Calculated properties

- AlSiCN (P3m1): sX-LDA theoretical smallest direct gap 4.854 eV
- MgCdPt2O6 (R3), lattice fixed to that of MgZnPt2O6: r2SCANh theoretical smallest direct gap 2.232 eV
- AgHg2InSe4 (I-42m), -1% biaxial strain in the (001) plane: HISS theoretical smallest direct gap 0.805 eV, energy relative to the unstrained cell 0.833 meV/atom, mean in-plane stress, positive in tension -0.519 GPa
- Cd3ZnSeTe3 (Cm): HSE06 theoretical smallest direct gap 1.288 eV, hole mass (harmonic mean over directions) 0.240 m_e
- pseudobrookite-type aluminum titanate, under uniaxial strain of +2% in the [001] direction, other dimensions fixed: r2SCAN theoretical smallest direct gap 3.733 eV
- Li3WO3F3 (R3): HSE06 theoretical smallest direct gap 6.501 eV, shear modulus (Hill average) 33.21 GPa, Young's modulus (Hill average) 84.95 GPa, elastic constant C11 120.8 GPa, elastic constant C12 42.99 GPa, elastic constant C13 29.70 GPa
- CaY2SnO6 (R3), +4.5% biaxial strain in the (10-10) plane: HSE06 theoretical smallest direct gap 5.012 eV, energy relative to the unstrained cell 36.40 meV/atom, mean in-plane stress, positive in tension 9.024 GPa
- LuAgSSe (R-3m): HSE06 theoretical smallest direct gap 2.424 eV
- scheelite-type calcium molybdate (I4_1/a), -1% axial strain in the [001] direction: r2SCAN+rVV10 theoretical smallest direct gap 3.739 eV; vs observed: unstrained CaMoO4 (I41/a): band gap = 3.87 eV (powder, optical band gap)
- Ge2Bi2S5 (P-3m1): HSE06 theoretical smallest direct gap 1.032 eV
- YSc2InN4 (P4mm), (001) biaxial strain, ε = +2.25%: GW (G₀W₀@r2SCAN) theoretical smallest direct gap 1.434 eV
- Al2PSb (R3m), -4.5% biaxial strain in (10-10), no Poisson relaxation: CAM-B3LYP theoretical smallest direct gap 3.652 eV
- In2Al4P3As3 (P3m1), (0001) biaxial strain, ε = -1%: r2SCAN theoretical smallest direct gap 1.390 eV
- seleninyl fluoride (Pca2_1), at 4 GPa: optPBE-vdW theoretical smallest direct gap 3.779 eV
- Ga3AlAs2Sb2 (Pmm2): HSE06 theoretical smallest direct gap 0.894 eV
- wurtzite ZnTe (P63mc), +0.75% biaxial strain in the (10-10) plane: HSE06 theoretical smallest direct gap 2.161 eV; vs observed: ZnTe (P63mc): band gap = 2.3 eV (nanostructure, micro-photoluminescence of single nanowires at room temperature)
- Mg3Hg2Se5 (R3m), on the lattice of Cd3Hg2Se5: HSE06 theoretical smallest direct gap 1.178 eV
- CuAlSnTe4 (I-4): r2SCAN theoretical smallest direct gap 0.703 eV
- SrCaSc2As2O2 (Pm), lattice fixed to that of SrCaSc2P2O2: HSE06 theoretical smallest direct gap 1.084 eV
- Ga2Al2P3As (P3m1): LDA theoretical smallest direct gap 1.138 eV
- Ag2Zn2AlGaTe6 (P1), at 6 GPa: PBEsol theoretical smallest direct gap 0.592 eV
- SnInAsSe (P3m1): r2SCAN+rVV10 theoretical smallest direct gap 0.456 eV
- Mg4S3Te (Cm): vdW-DF-cx theoretical smallest direct gap 2.022 eV
- CdZn3SnO6 (R3m): r2SCAN+D3(BJ) theoretical smallest direct gap 0.310 eV